DFT results

MgCdTe2 (R3m), neutral Te vacancy (next to 3 Cd and 1 Mg), 28-atom cell; DFT-PBE; average outward displacement of the defect's nearest neighbors: -0.130 Å; maximum atomic displacement in the host lattice: 0.919 Å
ordered Hf0.5Zr0.5S2 (No. 164), Al_{Zr} defect, site fraction 1/4; DFT (LDA) (remark: doubtful); computed largest eigenvalue gap in the neighborhood of the Fermi level: 0.409 eV
Zr2NbHfO8 (No. 42), neutral H_{i} defect, supercell size: 24 atoms; DFT-PBEsol; maximum atomic displacement in the host lattice: 0.688 Å
scacchite (MnCl2); HSEsol (remark: not the ground state); magnetic moment: 1.67 μ_B/atom
Ga4InP3As2 (No. 8), (010)-oriented surface, 5.9 Å slab; DFT-PBEsol; ionisation energy: 5.18 eV
zinc-blende AlN, (110)-oriented surface, 4.7 Å slab; SCAN (remark: doubtful: it includes the strain energy of another functional's geometry); surface energy γ: 2.60 J m-2
ordered GaTe0.5Se0.5 (No. 156), sheet, 4-layer slab; PBE+D3(BJ); mean nearest-neighbour distance: 2.518 Å; height difference Δz between the highest and lowest atoms: 29.23 Å; average layer-to-layer distance: 8.106 Å
ordered Cd0.25Zn0.75O (No. 156); PBE+D3(BJ); computed band gap E_g: 0.22 eV [experiment: Cd0.25Zn0.75O (alloy, P63mc): band gap = 2.46 eV (film, near-band-edge luminescence)]
orthorhombic NiGe (Pnma), (010) surface, 6.9 Å film; DFT-r2SCAN; surface energy γ: 1.61 J m-2
WZ InAs, (10-10)-oriented surface, 14.9 Å slab; vdW-DF-cx; ionisation energy: 4.92 eV [experiment: InAs (F-43m): ionisation energy = 5.3 eV (photoemission threshold)]
Se3S5 (I4/mmm); DFT-PBE (remark: doubtful: the cell and its end members may not have kept one structure); ΔH_mix from the Cmmm end members S and Se: 7.373 meV/atom
SrAgSF (P4/nmm), (100) surface, 8.1 Å film; rSCAN (remark: doubtful: it includes the strain energy of another functional's geometry); surface energy γ: 0.81 J m-2
ZrNbS3Te (P3m1), Sc substituting for Zr, 1 in 4; rev-vdW-DF2; electronic density of states near the Fermi level (within about 0.4 eV): 0.652 states/eV per atom
ScGeSbTe4 (No. 8); rev-vdW-DF2; cell volume per atom: 29.9 Å^3/atom
Co2Ir (No. 164); MACE-MPA-0 (machine-learned potential); bulk modulus B_0: 258 GPa
LaTaO4 (Cmc21), (010) surface, 22.0 Å film; DFT-PBEsol; mean nearest-neighbour distance: 2.021 Å; film thickness measured between the outermost atomic centers: 20.33 Å; shortest interatomic distance: 1.874 Å